First-principles data

With PBEsol, we obtain for RuFe2AlC (P4/mmm) a frequency of the lowest Γ-point optical mode (negative values denote imaginary frequencies) of 113.3 cm⁻¹. With r2SCAN, we obtain for tetragonal Cs3 O4 Os1 (No. 139) a density of electronic states g(E) within roughly 0.2 eV on either side of the Fermi level of 0.659 states/eV per atom, a spin polarization near the Fermi level of 100 % and a maximum spin magnetic moment on a single atom of 0.668 Bohr magnetons. Calculations on trigonal Cd3 Mg1 Se1 Te3 (No. 156) (-2.4% biaxial strain in the (0001) plane) with HSE06 yield a strain along the (0001) plane normal of 1.945 %. Calculations on trigonal Ge3 Pt2 (No. 164) with SevenNet-0 (machine-learned potential) yield a ΔEf of -0.3 eV per atom. Measurements on unstrained Ni3Al (cubic Cu3Au type (L1_2), Pm-3m) find an ordered moment of 0.075 μB (for Ni, magnetisation). Calculations on γ′-Ni3Al (Pm-3m) (-2% biaxial strain in the (001) plane) with r2SCAN yield a density of electronic states g(E) within roughly 0.2 eV on either side of the Fermi level of 0.592 states/eV per atom, a Fermi-surface average of vF of 3.088 10⁵ m/s, a spin polarization near the Fermi level of -63.99 %, a maximum spin magnetic moment on a single atom of 0.331 Bohr magnetons, an elastic strain energy of 7.304 meV per atom and a direction-averaged in-plane stress σip (positive for tension) of -5.500 GPa. Calculations on YNbSe4 (C2/c) (+0.75% biaxial strain in the (100) plane) with PBEsol yield a density of electronic states g(E) within roughly 0.4 eV on either side of the Fermi level of 0.167 states/eV per atom, an elastic strain energy of 0.836 meV per atom and a direction-averaged in-plane stress σip (positive for tension) of 0.852 GPa. With PBEsol, we obtain for orthorhombic Ag2 Ba1 Cu2 Eu1 Ge4 (No. 21) (+1% uniaxial strain along [001]) a calculated energy band gap of 0.0 eV. Calculations on Ni2B (I4/mcm) (+1% uniaxial strain along [001], other dimensions held) with r2SCAN yield a ⟨dNN⟩ of 2.117 Å, a minimum distance from Ni to its nearest neighbors of 2.117 Å and a d_max from Ni to its first coordination shell of 2.707 Å. With r2SCAN, we obtain for Al7P6Sb (Cm) (+1.5% uniaxial strain along [010], other dimensions held) a harmonic average of the effective mass of holes over crystal directions of 0.370 mₑ, an elastic strain energy of 2.338 meV per atom and a tension-positive uniaxial stress of 2.304 GPa. Calculations on tetragonal Au1 Pt3 Zn4 (No. 123) (+0.5% uniaxial strain along [100]) with PBEsol yield a V/N of 14 Å^3/atom. Calculations on monoclinic Ag2 Hg1 Se3 Sn1 Te1 (No. 8) with HSE06 yield an electron band mass of 0.06 mₑ. Calculations on La3AsS3 (P21/m) with LDA (remark: doubtful: the gap is so narrow that the bands may be crossed or inverted) yield a calculated Eg^dir of 0.130 eV. With r2SCAN, we obtain for monoclinic Au3 Co3 Fe1 (No. 8) (+3% uniaxial strain along [100]) a net magnetization of 1.3 μB/atom. With ωB97X, we obtain for hexagonal H1 I1 O1 Sr1 (No. 186) a calculated Eg^dir of 8.800 eV. With HSE06, we obtain for Ni8Cd (I4/mmm) a net magnetization of 0.6 μB/atom. With LDA, we obtain for B3 BeTe (-2.4% uniaxial strain along [110]) a harmonic average of the effective mass of holes over crystal directions of 0.270 mₑ, an elastic strain energy of 4.650 meV per atom and a tension-positive uniaxial stress of -2.838 GPa.